Simulation summary

BaIS(010) (C2/m), 6.4 Å film by r²SCAN -> calculated direct band gap 2.452 eV
Al3As2P (I-4m2) by GW (G₀W₀@PBEsol) -> calculated direct band gap 2.292 eV
Cs5AuAs2 (R-3m), (11-20) surface, 15.3 Å film by HSE06 -> calculated direct band gap 0.594 eV
LuSbI6 (C2) by HSE06+D3 -> calculated direct band gap 3.279 eV
In4P3Sb, (11-20) thin film, about 11 Å thick ({110} on the underlying cubic axes), with Bi for the outermost Sb by HSE06 -> calculated direct band gap 1.382 eV
Cs2S4SrZn2(010) (C2/m), 8.1 Å film by HISS -> calculated direct band gap 2.856 eV
Ga5PAs2Sb2 (Cm), (010) surface, 8.2 Å film by HSE06 -> calculated direct band gap 1.516 eV
BeTe3Zn2(100) (Imm2), 6.3 Å film by MS0 -> calculated direct band gap 2.219 eV
Pb2SnSTe2 (P3m1), (11-20) surface, 4.4 Å film by PBEsol -> calculated direct band gap 1.314 eV
Cu2HfS4Tl2 (C2/m) by HSE06 -> calculated direct band gap 1.259 eV
AgHgRbTe2 (C2/m) by HSE06 -> calculated direct band gap 0.886 eV, harmonic mean of the directional hole effective masses 0.286 m_0
pseudobrookite-type O5Sc2Ti(001), 10.0 Å film by HSE06 -> calculated direct band gap 5.459 eV
Cd2SnO4 (C2/m), (010) surface, 8.2 Å film by HSE06 -> calculated direct band gap 2.230 eV
CaCdI4 (C2/m), ultrathin sheet, 2 layers by HSEsol -> calculated direct band gap 3.466 eV, harmonic mean of the directional hole effective masses 0.990 m_0
CdI4Mg (P2/m), ultrathin sheet, 1 layer by LDA -> calculated direct band gap 2.568 eV
AuCsSe3(001) (C2/c), 10.6 Å film by HISS -> calculated direct band gap 2.852 eV
CuLi5O4, (100) thin film, about 10 Å thick (on the ordered crystal's own axes) by HISS -> calculated direct band gap 3.420 eV
β-potassium borohydride(001), 9.8 Å film by PBEsol -> calculated direct band gap 5.672 eV
Br6Li2Pt (P-31m), ultrathin sheet, 3 layers by mBEEF -> calculated direct band gap 2.284 eV
Ge5Si (C2/m) by HSEsol -> calculated direct band gap 0.853 eV
Ba2BiHgSb (Cmc21) by HISS -> calculated direct band gap 0.395 eV
zinc aluminum selenide (I-42m) by PBEsol -> calculated direct band gap 2.009 eV; vs experimental value: ZnAl2Se4 (I-4): band gap 3.52 eV (at 13 K, by optical spectroscopy, on a single crystal)
B4InSb5(100) (Imm2), 3.7 Å film by HSE12 -> calculated direct band gap 1.832 eV
Ag2CaSe4Si(100) (I222), 7.0 Å film by r2SCAN+D3(BJ) (remark: doubtful: the cells may differ in a second way, such as a distortion that only some of them made, so their differences needn't come from the stated change) -> calculated direct band gap 1.706 eV